Computed values

[MVS] rhombohedral Pt2S3 in R-3m, #166: near-Fermi-level density of states (DOS, window half-width ≈ 0.2 eV) = 0.194 states/eV per atom
[HSEsol] trigonal Zn3Hg5Se4Te4 in P3m1, #156, Cm-type order, 50% pairs of dissimilar atoms (remark: doubtful: it includes the strain energy of another functional's geometry): energy per atom referenced to the Cm-ordered phase with 58% unlike pairs = -7.438 meV atom⁻¹
[rVV10] triclinic C12H10Cl2HgN2O4 in P-1, #2, 1 GPa: volume per atom = 11 A^3/atom; vs experiment: C12H10Cl2HgN2O4 (P-1) at ambient pressure: volume = 11.63 Å³/atom (298 K, diffraction)
[r2SCAN] Mn2IrCo2PdGa2 in P-4m2, +2.4% biaxial strain in the (001) plane, other dimensions held: magnetization M = 1.2 Bohr magnetons per atom
[HSE06] trigonal CdZn7O8 in P3m1, #156, biaxially strained by +1% in the (11-20) plane: a = 3.307 Å, cell length c = 21.61 Å, crystal density = 5.722 g/cm^3, mean distance to the closest neighbouring atom = 2.000 Å, d_min(Zn–first shell) = 1.977 Å, longest Zn bond length in the first coordination shell = 2.007 Å
[HSEsol] monoclinic ScMnCl5 in C2/c, #15, up-down-up-down spin configuration: maximum spin magnetic moment on a single atom = 4.274 μB, relative total energy (ferromagnetic start = 0) = -2.124 meV per Mn atom
[r2SCAN] rock-salt GaN in Fm-3m, #225, biaxially strained by -0.75% in the (110) plane: energy relative to the unstrained structure = 1.910 meV atom⁻¹, mean in-plane stress σ∥ (positive = tensile) = -4.410 GPa
[MACE-MPA-0 (machine-learned potential)] hexagonal Mo2Cu3Ni3 in P-6m2, #187, [0001]–[11-20] shear strain: +1.2%: energy relative to the unstrained structure = 0.341 meV atom⁻¹, shear stress τ = 0.723 GPa
[r2SCAN] Nb2CoAl3 in Cmmm (remark: doubtful): volume per atom = 15 A^3/atom
[SOGGA] tetragonal In4C2SSe in I-4, #82: frequency of the lowest Γ-point optical mode (negative values denote imaginary frequencies) = 63.36 cm-1
[HSE06+D3] C9H3Cl2NO2S in C2/c, at 1.5 GPa: volume per atom = 12 A^3/atom; vs experiment: C9H3Cl2NO2S (C2/c) at ambient pressure: volume = 13.11 Å³/atom (120 K, diffraction)
[LAK] Co2AgSi4 in R-3m: near-Fermi-level density of states (DOS, window half-width ≈ 0.2 eV) = 0.369 states/eV per atom
[PBEsol+DMFT] Co7Pt in Fm-3m: highest long-lived on-site d-electron moment in the paramagnetic (PM) phase = 0.924 μB, max. d-shell μ_inst = 1.674 μB, quasiparticle mass renormalization = 2.309
[r2SCAN] monoclinic BaAl4O7 in C2/c, #15, ε_[001] = +1.2%, uniaxial: electron effective mass = 0.43 m0
[SevenNet-l3i5 (machine-learned potential)] CdZn2Se2Te in P3m1: frequency of the lowest Γ-point optical mode (negative values denote imaginary frequencies) = 23.37 cm-1
[HISS] tetragonal Cr5B3 in I4/mcm, #140, biaxially strained by +1.5% in the (001) plane: volume per atom = 9 A^3/atom; vs experiment: unstrained Cr5B3 (I4/mcm): volume = 9.18 Å³/atom (diffraction)
[PBEsol] Mn2NiSn in P4/mmm: near-Fermi-level density of states (DOS, window half-width ≈ 0.2 eV) = 0.875 states/eV per atom, average electron speed at the Fermi level = 2.381 10⁵ m/s, spin polarization P close to the Fermi level = -23.09 %, maximum spin magnetic moment on a single atom = 2.760 μB
[MACE-MPA-0+D3(BJ) (machine-learned potential)] Sr3Bi2Se6 in R-3m: volume per atom = 29 A^3/atom
[PBEsol] tetragonal LaFeSi in P4/nmm, #129, biaxially strained by +1.5% in the (100) plane: volume per atom = 20 A^3/atom
[r2SCAN+D3(BJ)] monoclinic C2F4 in P21/c, #14: volume per atom = 12 A^3/atom
[SCAN] NbAg2 in P6/mmm: near-Fermi-level density of states (DOS, window half-width ≈ 0.2 eV) = 0.274 states/eV per atom, average electron speed at the Fermi level = 5.396 10⁵ m/s
[HSE06] SrCa6 in R-3: near-Fermi-level density of states (DOS, window half-width ≈ 0.2 eV) = 1.097 states/eV per atom
[MACE-MPA-0 (machine-learned potential)] orthorhombic Zr2MnRh in Immm, #71: vt (polycrystal) = 2.454 km/s, Debye temperature from elastic constants = 317.2 K
[r2SCAN+D3(BJ)] hexagonal Xe in P63/mmc, #194: total energy with respect to the face-centered cubic phase = -0.01 meV atom⁻¹